| Crystal | Space group | System | Functional | Remark | Result | expt. |
|---|---|---|---|---|---|---|
| PbMn<sub>2</sub>I<sub>6</sub> | C2/m | - | r2SCAN+rVV10 | doubtful | hole effective mass (harmonic mean over directions) 0.902 m_e | - |
| NiAg<sub>2</sub>Cu<sub>4</sub>(11-20) slab | R3m | t<sub>film</sub> = 6.6 Å | DFT (r2SCAN) | - | average nearest-neighbor distance ⟨d<sub>NN</sub>⟩ 2.467 Å; film thickness t from the outermost nuclear positions 5.939 Å; smallest interatomic separation 2.300 Å | - |
| ScCoNiGe<sub>2</sub>(1 0 0) slab | I-4m2 | t<sub>film</sub> = 3.8 Å | HSEsol | doubtful | max. atomic spin moment m<sub>s</sub> 1.828 Bohr magnetons | - |
| ordered Ga<sub>0.5</sub>Al<sub>0.5</sub>N | P4/nmm | neutral antisite Al on the Ga sublattice (AlGa), pure-element reservoirs, 32-atom supercell | PET-OMat-S (machine-learned potential) | - | E<sub>form</sub> -2.5 eV | - |
| AgCd2GaSe4 | Cm | (010) surface, 10.4 Å film | DFT (r2SCAN) | - | calculated minimum direct energy gap 1.356 eV | bulk AgCd2GaSe4 (Pmn21): band gap 1.7 eV (293 K, optical absorption edge) |
| SrRu<sub>2</sub>P<sub>2</sub> | I4/mmm | Cu on the Ru site (CuRu), 1 out of 10 | DFT (r2SCAN) | - | cell length a 3.975 Å; c lattice constant 11.71 Å; ⟨d<sub>NN</sub>⟩ (dopant site, 4-fold coordination) 2.391 Å; relative change in volume per atom 0.558 % | - |
| V<sub>2</sub>Pt<sub>3</sub> | I4/mmm | - | DFT (PBEsol) | - | ΔH<sub>f</sub> -0.6 eV atom⁻¹ | - |
| VHf<sub>3</sub>NbC<sub>5</sub>(0 1 0) slab | Imm2 | t<sub>film</sub> = 9.0 Å | rev-vdW-DF2 | - | mean density of states in a window of roughly ±0.2 eV centred on E<sub>F</sub> 0.229 states/eV per atom | - |
| MgZnGaPN<sub>4</sub> | Pc | - | hybrid DFT (HSE06) | - | hole effective mass (harmonic mean over directions) 1.262 m_e; G<sub>H</sub> 101.7 GPa; E<sub>VRH</sub> 257.8 GPa; enthalpy of mixing ΔH<sub>mix</sub> from the Pmn21 end members Mg<sub>2</sub>GaPN<sub>4</sub> and Zn<sub>2</sub>GaPN<sub>4</sub> -5.081 meV per atom; polycrystalline Poisson's ratio ν (Hill average) 0.268; longitudinal sound speed in the polycrystalline material 8.223 km/s | - |
| magnesium sulfide(1 0 1) slab | P4<sub>2</sub>/mnm | t<sub>film</sub> = 10.5 Å | hybrid DFT (HSE06) | - | EA 2.8 eV | - |
| Cr<sub>3</sub>Ru(1 1 0) slab | P4/mmm | t<sub>film</sub> = 8.0 Å | PBEsol+DMFT | - | maximum dynamically screened moment of a d shell in the paramagnetic state 3.986 Bohr magnetons; instantaneous d-shell moment (maximum over sites) 4.144 Bohr magnetons | - |
| VNb<sub>2</sub>TaO<sub>8</sub> | Imm2 | - | MACE-MPA-0 (machine-learned potential) | not the ground state; without LO-TO splitting | highest optical phonon frequency at Γ 652 cm-1 | - |
| Cs<sub>2</sub>SeS<sub>2</sub> | Cmc2<sub>1</sub> | neutral interstitial Cs (Cs<sub>i</sub>), pure-element reservoirs, 40-atom supercell | DFT (r2SCAN) | doubtful | E<sub>form</sub> 0.8 eV | - |
| YZrN<sub>2</sub> | R-3m | - | DFT (PBEsol) | - | mean density of states in a window of roughly ±0.2 eV centred on E<sub>F</sub> 0.233 states/eV per atom; mean magnitude of the group velocity on the Fermi surface 8.376 10⁵ m/s; G<sub>H</sub> 158.1 GPa; E<sub>VRH</sub> 382.6 GPa; elastic constant C<sub>11</sub> 422.7 GPa; elastic constant C<sub>12</sub> 108.0 GPa | - |
| In2Al2AsSb3 | P3m1 | (11-20) surface, 11.0 Å film | DFT-LDA | - | EA 4.1 eV | - |
| Cd<sub>2</sub>Zn<sub>3</sub>S<sub>2</sub>Te<sub>3</sub> | R3m | - | Stillinger-Weber (force field) | - | minimum optical phonon frequency ω<sub>min</sub> at the Γ point (imaginary modes negative) 36.53 cm-1 | - |